Calculated properties

compound  symmetry  theory  remark  result  expt.
cubic ScCoPtGa  F-43m  PET-OMat-S (machine-learned potential)  -  modulus of rigidity (Hill average) 36.17 GPa; Hill Young's modulus EH 100.5 GPa; second-order elastic constant C11 168.5 GPa; second-order elastic constant C12 141.3 GPa; second-order elastic constant C44 67.85 GPa; Poisson's ratio (Hill) 0.389  -
rhombohedral SrTiO3  R3m  SevenNet-l3i5 (machine-learned potential)  -  modulus of rigidity (Hill average) 41.44 GPa; Hill Young's modulus EH 111.5 GPa; second-order elastic constant C11 248.6 GPa; second-order elastic constant C12 85.07 GPa; second-order elastic constant C13 53.95 GPa; second-order elastic constant C33 208.9 GPa  SrTiO3 (Pm-3m): Young's modulus 267 GPa; SrTiO3 (perovskite, cubic, Pm-3m): shear modulus 116.78 GPa (298 K, Hill average of single-crystal constants, ultrasonic pulse)
tetragonal MnCo4Ni4  I4/mmm  PET-OMat-S (machine-learned potential)  -  modulus of rigidity (Hill average) 87.51 GPa; Hill Young's modulus EH 222.9 GPa; second-order elastic constant C11 307.3 GPa; second-order elastic constant C12 50.73 GPa; second-order elastic constant C13 130.7 GPa; second-order elastic constant C33 239.1 GPa  -
tetragonal ordered BeSn0.5Si0.5As2  I-4  PET-OMat-S (machine-learned potential)  -  modulus of rigidity (Hill average) 46.22 GPa; Hill Young's modulus EH 112.6 GPa; second-order elastic constant C11 109.8 GPa; second-order elastic constant C12 45.65 GPa; second-order elastic constant C13 44.25 GPa; second-order elastic constant C33 111.6 GPa  -
rhombohedral Ta4Mo3  R3m  SevenNet-0 (machine-learned potential)  -  modulus of rigidity (Hill average) 33.09 GPa; Hill Young's modulus EH 94.65 GPa; second-order elastic constant C11 270.2 GPa; second-order elastic constant C12 210.0 GPa; second-order elastic constant C13 198.7 GPa; second-order elastic constant C33 282.6 GPa  -
trigonal Hf4SnS3Se7  P3m1  PET-OMat-S+D3(BJ) (machine-learned potential)  -  modulus of rigidity (Hill average) 24.88 GPa; Hill Young's modulus EH 61.40 GPa; second-order elastic constant C11 123.7 GPa; second-order elastic constant C12 32.35 GPa; second-order elastic constant C13 10.34 GPa; second-order elastic constant C33 43.85 GPa  -
orthorhombic La2Mn4RhB4  Fmmm  MACE-MPA-0 (machine-learned potential)  -  modulus of rigidity (Hill average) 48.59 GPa; Hill Young's modulus EH 129.0 GPa; highest Γ-point phonon frequency of the simulation cell 586.5 cm-1; energy relative to the composition-weighted average of La2Mn5B4 and La2Rh5B4 in their Fmmm forms 18.1 meV/atom; Poisson's ratio (Hill) 0.327; longitudinal sound velocity vl (polycrystalline) 5.100 km/s  -
orthorhombic CdPbAsSb  I2_12_12_1  PET-MAD-S 1.6 (machine-learned potential)  -  modulus of rigidity (Hill average) 15.76 GPa; Hill Young's modulus EH 42.06 GPa; highest Γ-point phonon frequency of the simulation cell 186.6 cm-1; Poisson's ratio (Hill) 0.334; longitudinal sound velocity vl (polycrystalline) 3.125 km/s; polycrystalline transverse sound velocity 1.559 km/s  -
orthorhombic ordered Sr0.5Ca1.5Ge  Pmc2_1  PET-OMat-S (machine-learned potential)  -  modulus of rigidity (Hill average) 20.16 GPa; Hill Young's modulus EH 50.18 GPa; Poisson's ratio (Hill) 0.244; longitudinal sound velocity vl (polycrystalline) 4.257 km/s; polycrystalline transverse sound velocity 2.476 km/s; elastic Debye temperature θD 264.0 K  -
tetragonal PdAgSn4  P4/mmm  PET-MAD-S 1.6 (machine-learned potential)  -  modulus of rigidity (Hill average) 11.42 GPa; Hill Young's modulus EH 32.38 GPa; second-order elastic constant C11 83.81 GPa; second-order elastic constant C12 65.35 GPa; second-order elastic constant C13 50.90 GPa; second-order elastic constant C33 86.39 GPa  -
orthorhombic WNi6Cu5  Cmmm  SevenNet-l3i5 (machine-learned potential)  -  modulus of rigidity (Hill average) 59.34 GPa; Hill Young's modulus EH 159.6 GPa; highest Γ-point phonon frequency of the simulation cell 251.5 cm-1; Poisson's ratio (Hill) 0.344; longitudinal sound velocity vl (polycrystalline) 4.970 km/s; polycrystalline transverse sound velocity 2.420 km/s  -
orthorhombic ordered In0.625Ga0.125Al0.25As  Amm2  PET-OMat-S (machine-learned potential)  -  modulus of rigidity (Hill average) 29.24 GPa; Hill Young's modulus EH 74.24 GPa; highest Γ-point phonon frequency of the simulation cell 326.5 cm-1; energy relative to the composition-weighted average of In3AlAs4 and Ga3AlAs4 in their I-42m forms 9.857 meV/atom; Poisson's ratio (Hill) 0.270; empirical-model Hv 4.415 GPa  -
cubic Mg6SiCTe2  Fm-3m  PET-OMAD-S (machine-learned potential)  -  modulus of rigidity (Hill average) 27.44 GPa; Hill Young's modulus EH 71.13 GPa; highest Γ-point phonon frequency of the simulation cell 558.0 cm-1; Poisson's ratio (Hill) 0.296; longitudinal sound velocity vl (polycrystalline) 5.207 km/s; polycrystalline transverse sound velocity 2.803 km/s  -
monoclinic Sn4Si9C  Cm  GGA-PBEsol  -  modulus of rigidity (Hill average) 41.46 GPa; Hill Young's modulus EH 104.5 GPa; highest Γ-point phonon frequency of the simulation cell 679.2 cm-1; Poisson's ratio (Hill) 0.260; longitudinal sound velocity vl (polycrystalline) 5.583 km/s; polycrystalline transverse sound velocity 3.178 km/s  -
cubic Ca3AlO  Pm-3m  PET-OMat-S (machine-learned potential)  -  modulus of rigidity (Hill average) 33.57 GPa; Hill Young's modulus EH 82.38 GPa; second-order elastic constant C11 77.54 GPa; second-order elastic constant C12 36.69 GPa; second-order elastic constant C44 46.83 GPa; Poisson's ratio (Hill) 0.227  -
monoclinic ordered Ba0.5Sr0.5Mg2Ti2O7  Cm  SevenNet-l3i5 (machine-learned potential)  -  modulus of rigidity (Hill average) 59.01 GPa; Hill Young's modulus EH 151.7 GPa; highest Γ-point phonon frequency of the simulation cell 758.4 cm-1; energy relative to the composition-weighted average of SrMg2Ti2O7 and BaMg2Ti2O7 in their Cm forms 0.160 meV/atom; Poisson's ratio (Hill) 0.285; longitudinal sound velocity vl (polycrystalline) 6.762 km/s  -
cubic Sc4P3N  Pm-3m  r2SCAN meta-GGA  -  modulus of rigidity (Hill average) 80.61 GPa; Hill Young's modulus EH 195.4 GPa; Poisson's ratio (Hill) 0.212; longitudinal sound velocity vl (polycrystalline) 7.974 km/s; polycrystalline transverse sound velocity 4.819 km/s; elastic Debye temperature θD 615.1 K  -
monoclinic Sc5S6  C2/m  PET-OMat-S (machine-learned potential)  -  modulus of rigidity (Hill average) 52.65 GPa; Hill Young's modulus EH 129.7 GPa; Poisson's ratio (Hill) 0.232; longitudinal sound velocity vl (polycrystalline) 6.762 km/s; polycrystalline transverse sound velocity 3.997 km/s; elastic Debye temperature θD 493.1 K  -
beta-Cu2V2O7  -  GGA-PBEsol  not the ground state  modulus of rigidity (Hill average) 27.99 GPa; Hill Young's modulus EH 73.84 GPa; largest local magnetic moment (spin contribution) 0.596 Bohr magnetons; Poisson's ratio (Hill) 0.319; longitudinal sound velocity vl (polycrystalline) 5.212 km/s; polycrystalline transverse sound velocity 2.686 km/s  Cu2V2O7 (Fdd2): ordered moment 0.84 μB (for Cu, 5 K, neutron powder diffraction)
tetragonal ordered CsRbTe0.75Se0.25  I4mm  SevenNet-0 (machine-learned potential)  -  modulus of rigidity (Hill average) 4.39 GPa; Hill Young's modulus EH 11.58 GPa; highest Γ-point phonon frequency of the simulation cell 72.62 cm-1; energy relative to the composition-weighted average of CsRbTe and CsRbSe in their P4/nmm forms 5.278 meV/atom; Poisson's ratio (Hill) 0.318; longitudinal sound velocity vl (polycrystalline) 2.200 km/s  -
monoclinic La4Zr3ScBi2Sb2  C2  PET-OMat-S (machine-learned potential)  -  modulus of rigidity (Hill average) 28.41 GPa; Hill Young's modulus EH 74.25 GPa; highest Γ-point phonon frequency of the simulation cell 207.9 cm-1; Poisson's ratio (Hill) 0.307; longitudinal sound velocity vl (polycrystalline) 3.729 km/s; polycrystalline transverse sound velocity 1.970 km/s  -
Sc2HfSiO7  Cm  MACE-MPA-0 (machine-learned potential)  -  modulus of rigidity (Hill average) 43.30 GPa; Hill Young's modulus EH 116.1 GPa; Poisson's ratio (Hill) 0.341  -
RbCuF3  I4/mcm  PET-MAD-S 1.6 (machine-learned potential)  -  modulus of rigidity (Hill average) 17.53 GPa; Hill Young's modulus EH 46.20 GPa; second-order elastic constant C11 64.51 GPa; second-order elastic constant C12 6.63 GPa; second-order elastic constant C13 41.10 GPa; second-order elastic constant C33 138.5 GPa  -
monoclinic Hf2Mo3Si4  P2_1/c  PET-OMAD-S (machine-learned potential)  -  modulus of rigidity (Hill average) 90.86 GPa; Hill Young's modulus EH 234.2 GPa; Poisson's ratio (Hill) 0.289; longitudinal sound velocity vl (polycrystalline) 5.769 km/s; polycrystalline transverse sound velocity 3.145 km/s; elastic Debye temperature θD 421.5 K  -
orthorhombic Ga2Al2BN5  Imm2  GGA-PBEsol  -  modulus of rigidity (Hill average) 123.4 GPa; Hill Young's modulus EH 311.4 GPa; Poisson's ratio (Hill) 0.262; empirical-model Hv 18.63 GPa  -
monoclinic ordered In0.8Al0.2P0.8Sb0.2  Cm  GGA-PBEsol  doubtful: it relaxed to a cell whose proportions differ from the given one's by over 8%  modulus of rigidity (Hill average) 27.47 GPa; Hill Young's modulus EH 71.77 GPa; second-order elastic constant C11 102.1 GPa; second-order elastic constant C12 44.76 GPa; second-order elastic constant C13 36.46 GPa; second-order elastic constant C33 116.9 GPa  -
Y2GeCl2  R-3m  rVV10  -  modulus of rigidity (Hill average) 17.62 GPa; Hill Young's modulus EH 44.45 GPa; second-order elastic constant C11 79.84 GPa; second-order elastic constant C12 23.79 GPa; second-order elastic constant C13 15.53 GPa; second-order elastic constant C33 35.29 GPa  -
K2SiAsP  Ima2  MACE-MPA-0+D3(BJ) (machine-learned potential)  -  modulus of rigidity (Hill average) 10.64 GPa; Hill Young's modulus EH 28.74 GPa; highest Γ-point phonon frequency of the simulation cell 419.4 cm-1; energy relative to the composition-weighted average of K2SiP2 and K2SiAs2 in their Ibam forms 6.301 meV/atom; Poisson's ratio (Hill) 0.351; longitudinal sound velocity vl (polycrystalline) 4.240 km/s  -
tetragonal ordered Cd0.8Zn0.2S0.8Te0.2  I-4m2  PET-OMat-S (machine-learned potential)  -  modulus of rigidity (Hill average) 17.96 GPa; Hill Young's modulus EH 48.20 GPa; second-order elastic constant C11 80.41 GPa; second-order elastic constant C12 27.78 GPa; second-order elastic constant C13 44.07 GPa; second-order elastic constant C33 64.84 GPa  -
orthorhombic Pt5Zn2Al  Pbam  PET-OMat-S (machine-learned potential)  -  modulus of rigidity (Hill average) 59.71 GPa; Hill Young's modulus EH 162.0 GPa; Poisson's ratio (Hill) 0.357; longitudinal sound velocity vl (polycrystalline) 4.121 km/s; polycrystalline transverse sound velocity 1.944 km/s; elastic Debye temperature θD 264.8 K  -
orthorhombic Ga3BP4  Amm2  PET-MAD-S 1.6 (machine-learned potential)  -  modulus of rigidity (Hill average) 48.95 GPa; Hill Young's modulus EH 124.1 GPa; highest Γ-point phonon frequency of the simulation cell 618.5 cm-1; energy relative to the composition-weighted average of GaP and BP in their P42/mnm forms 149.6 meV/atom; Poisson's ratio (Hill) 0.268; empirical-model Hv 7.392 GPa  -
Sc4RhPd3  P4/mmm  PET-MAD-S 1.6 (machine-learned potential)  -  modulus of rigidity (Hill average) 40.99 GPa; Hill Young's modulus EH 109.2 GPa; second-order elastic constant C11 159.0 GPa; second-order elastic constant C12 83.17 GPa; second-order elastic constant C13 84.13 GPa; second-order elastic constant C33 155.7 GPa  -